DFT results

DFT-r2SCAN run on Pb4Rh6O19 (I23) finished: heat of formation = -0.9 eV per atom
DFT-r2SCAN run on AcAl₂ (P6/mmm) finished: heat of formation = -0.5 eV per atom
DFT-r2SCAN run on Al₄Si₃O₁₂ (C2/c) finished: heat of formation = -3.1 eV per atom
r2SCAN+rVV10 run on ScZrGe₂ (Amm2) finished: heat of formation = -0.9 eV per atom
DFT-r2SCAN run on Sr₅PbIr₄O₁₈ (P1) finished: heat of formation = -1.7 eV per atom
DFT-r2SCAN run on K5Nb12O32 (P2/m) finished: heat of formation = -2.8 eV per atom
DFT-r2SCAN run on HfTi₂N₃ (Immm) finished: heat of formation = -1.9 eV per atom
r2SCAN+rVV10 run on CuInSiS4 (I-4) finished: heat of formation = -0.7 eV per atom
DFT-r2SCAN run on YNb₄S₈ (P6₃/mmc) finished: heat of formation = -1.6 eV per atom
DFT-HSE06 run on Rb₂MgSiS₄ (Fddd) finished: heat of formation = -1.3 eV per atom
DFT-r2SCAN run on Mg₉PdSi₁₀P₂₀ (I4̄) finished: heat of formation = -0.5 eV per atom
r2SCAN+rVV10 run on Sc₂S₃ (Fddd) finished: heat of formation = -2.2 eV per atom; vs lab value: formation enthalpy = -1171.5 kJ/mol (298 K)
DFT-r2SCAN run on ordered Hf₀.₅Ti₀.₅Pd₃ (P6₃/mmc) finished: heat of formation = -0.8 eV per atom
r2SCAN+D4 run on LiSbS₂ (R3̄) finished: heat of formation = -0.8 eV per atom
DFT-r2SCAN run on YThCu6Be4 (P6/mmm) finished: heat of formation = -0.2 eV per atom
DFT-HSE06 run on KNaCu₂Se₂ (P3̄m1) finished: heat of formation = -0.8 eV per atom
DFT-r2SCAN run on Ru₃Sn₄Sb₃ (Im3̄m) finished: heat of formation = -0.2 eV per atom
DFT-r2SCAN run on AlB4C6N2 (Amm2) finished: heat of formation = -0.3 eV per atom
DFT-r2SCAN run on Ca₅Ag₄Mg₅F₂₄ (P2₁/c) finished: heat of formation = -3.4 eV per atom
r2SCAN+rVV10 run on Sc₃TaN₄ (Cmmm) finished: heat of formation = -2.1 eV per atom
r2SCAN+rVV10 run on Bi₁₂MoSb₁₁Te₃₆ (P1) finished: heat of formation = -0.2 eV per atom
DFT-r2SCAN run on SrGeO₃ (P1̄) finished: heat of formation = -2.5 eV per atom
DFT-r2SCAN run on ScS (R3m) finished: heat of formation = -2.1 eV per atom; vs lab value: ScS (Fm-3m): formation enthalpy = -413 kJ/mol (powder, 298 K, mass-loss Knudsen effusion)
DFT-r2SCAN run on K₃BP₂ (P4/mbm) finished: heat of formation = -0.5 eV per atom